First-principles data

When LaSb (Fm-3m) is measured, the volume is 34.17 Å³/atom (diffraction). Within SCAN+rVV10, cubic lanthanum antimonide (LaSb) (No. 216) is found to have an average volume per atom of 47.1 Å³ per atom.
Within PBEsol, rhombohedral Ti3Ru4Sb (No. 166) is found to have an average volume per atom of 14.6 Å³ per atom.
Within HISS, cubic TaRuFeAl (No. 216) is found to have an average volume per atom of 13.5 Å³ per atom.
trigonal RuMo4Ni (No. 156) (at 7.5 GPa) was studied in CHGNet 0.3.0 (machine-learned potential), where its average volume per atom equals 14.5 Å³ per atom.
FeAl5Cd (Ama2) was studied in optPBE-vdW, where its average volume per atom equals 16.2 Å³ per atom.
Within PET-OMat-S (machine-learned potential), hexagonal SrCaNI (No. 186) is found to have an average volume per atom of 25.3 Å³ per atom.
Within r²SCAN, Pr2ZnSi (P4/mmm) is found to have an average volume per atom of 24.4 Å³ per atom.
rhombohedral SnGeSeTe (No. 160) (-2% (10-10) biaxial strain) was studied in PBEsol, where its average volume per atom equals 25.7 Å³ per atom.
Within PBEsol, orthorhombic Tl2MgFCl3 (No. 71) is found to have an average volume per atom of 23.4 Å³ per atom.
Within N12, rhombohedral HgZn3S3Te (No. 160) (-0.8% (0001) biaxial strain) is found to have an average volume per atom of 22.4 Å³ per atom.
tetragonal Sr2ZrPtO6 (No. 87) was studied in r²SCAN, where its average volume per atom equals 13.1 Å³ per atom.
cubic WZn7 (No. 225) was studied in HSEsol, where its average volume per atom equals 14.2 Å³ per atom.
rhombohedral Ba2Pt (No. 166) was studied in SevenNet-l3i5 (machine-learned potential), where its average volume per atom equals 49.0 Å³ per atom.
monoclinic BiCrCl6 (No. 5) (moments aligned in the same direction) was studied in LDA, where its average volume per atom equals 23.5 Å³ per atom.
hexagonal yttrium heptatantalate (YTa7O19) (No. 188) was studied in r²SCAN, where its average volume per atom equals 12.3 Å³ per atom.
orthorhombic Co6CuNi5 (No. 71) was studied in EAM (force field), where its average volume per atom equals 11.1 Å³ per atom.
In experiments on MnC4N6 (Pnnm), the volume is 15.41 Å³/atom (diffraction). tetragonal manganese dicyanamide (MnC4N6) (No. 136) was studied in PET-OMat-S+D3(BJ) (machine-learned potential) (remark: not the ground state), where its average volume per atom equals 16.5 Å³ per atom.
When BiTe (P-3m1) is measured, the volume is 33.94 Å³/atom (diffraction). Within rSCAN, BiTe (P63/mmc) is found to have an average volume per atom of 41.5 Å³ per atom.
Within r2SCAN+SOC, CaLaSe2 (P4/mmm) (+1.5% biaxial strain in the (001) plane) is found to have an average volume per atom of 28.2 Å³ per atom.
orthorhombic MgHg4Zn2Te7 (No. 44) was studied in PBEsol, where its average volume per atom equals 32.4 Å³ per atom.
tetragonal ScPt5Sb (No. 123) was studied in PET-OMat-S (machine-learned potential), where its average volume per atom equals 17.7 Å³ per atom.
Within PBEsol, monoclinic Zr2Ta2C3 (No. 12) (at 3 GPa) is found to have an average volume per atom of 13.2 Å³ per atom.
Within MACE-MPA-0 (machine-learned potential), Zn3CdS2Se2 (R-3m) is found to have an average volume per atom of 19.0 Å³ per atom.
Within PBEsol, orthorhombic YLuNi2In4 (No. 38) is found to have an average volume per atom of 19.7 Å³ per atom.